K6Si2O7 (P21/c), under biaxial strain of +4.5% in the (100) plane | HSE03 | theoretical band-gap energy 4.67 eV
LuAl5 (P6/mmm) | PBE | theoretical band-gap energy 0.00 eV
Nb2W2Mo (Cm), +3% (001) biaxial strain, out-of-plane dimension fixed | TPSS | theoretical band-gap energy 0.00 eV
MgGa2O4 (R3m) | PBEsol | theoretical band-gap energy 2.29 eV
monoclinic InSe | PBE+D3(BJ) | theoretical band-gap energy 0.59 eV; vs measured: InSe (layered): band gap = 1.29 eV (indirect)
ordered Sc0.5Al0.5N (R-3m), R-3m site ordering, fraction of unlike pairs = 25% | LDA | theoretical band-gap energy 0.38 eV
Sn2BiNbO6 (Pmm2) | HSE06@PBE | theoretical band-gap energy 2.64 eV
FePtPdNi (Cmmm), under biaxial strain of -0.75% in the (001) plane | PBE | theoretical band-gap energy 0.00 eV
Ru4SiPd (P-6m2) | WC | theoretical band-gap energy 0.00 eV
Cs2NaCoF6 (Fm-3m) | TPSS | theoretical band-gap energy 0.00 eV
YRh3C (Pm-3m), +1.5% uniaxial deformation along [111] | PBE0 | theoretical band-gap energy 0.00 eV
PdPtGeSi (P4mm) | PBEsol | theoretical band-gap energy 0.00 eV
SiO2 (P3121), under biaxial strain of +3.6% in the (0001) plane | HSE06+D4 | theoretical band-gap energy 7.61 eV; vs measured: unstrained SiO2 (quartz, P3121): band gap = 9.0 eV (approximate)
AlBN2 (P-6m2), under an applied pressure of 2 GPa | GW (G0W0 from LDA) | theoretical band-gap energy 3.63 eV
ordered Mg0.5Cd0.5F2 (Cmmm), under biaxial strain of +3% in the (010) plane | GW (G0W0 from PBE) | theoretical band-gap energy 7.30 eV
B2S2Te (I41md) | MS2 | theoretical band-gap energy 2.31 eV
rock-salt PbTe, +2.4% uniaxial deformation along [001] | PBE+SOC | theoretical band-gap energy 0.20 eV; vs measured: unstrained PbTe (Fm-3m): band gap = 0.3 eV (approximate)
alpha-NiS, under biaxial strain of +2% in the (0001) plane | PBEsol | theoretical band-gap energy 0.00 eV; vs measured: unstrained NiS (hexagonal NiAs-type, low-temperature phase, P63/mmc): band gap = 0.15 eV (single crystal, optical reflectivity)
CaCNP (R3m) | HSEsol | theoretical band-gap energy 2.18 eV
Hf4CN3 (I4/mmm), under an applied pressure of 16 GPa | BLYP | theoretical band-gap energy 0.00 eV
ordered In0.25Al0.75P (Pm) | PBE0@PBE | theoretical band-gap energy 2.91 eV
Al3As2Sb (I-4m2), -1.5% uniaxial deformation along [001] | HSE06@PBE | theoretical band-gap energy 1.80 eV
ZrCu2Au (Fm-3m) | PBE | theoretical band-gap energy 0.00 eV
PtSe2, atomically thin sheet | PBE | theoretical band-gap energy 1.38 eV
TiVCo2 (Pmm2), under biaxial strain of +2.4% in the (001) plane | PBE | theoretical band-gap energy 0.00 eV
ordered Cd0.5Zn0.5Te (R3m) | r²SCAN | theoretical band-gap energy 1.21 eV
PtNi2TeO6 (R3), [11-20] axis strained by -2.4%, remaining dimensions unchanged | PBE | theoretical band-gap energy 0.37 eV
ordered CdS0.5Se0.5 (P3m1) | HSE06@PBE | theoretical band-gap energy 1.39 eV
SrSiCS, atomically thin sheet | HSE06 | theoretical band-gap energy 0.00 eV
NiCuAl2 (Cm), with the lattice vectors of AgCuAl2 | RPBE | theoretical band-gap energy 0.00 eV
ordered Cd0.25Zn0.75Se0.75Te0.25 (Cm), -3.6% uniaxial deformation along [010] | HSE06@PBE | theoretical band-gap energy 0.97 eV
ordered Ga1.5Al0.5O3 (Cm), -1.5% uniaxial deformation along [001] | PBEsol | theoretical band-gap energy 2.76 eV; vs measured: Ga1.5Al0.5O3 (alloy, monoclinic beta, C2/m): band gap = 5.15 eV (film, XPS energy loss onset)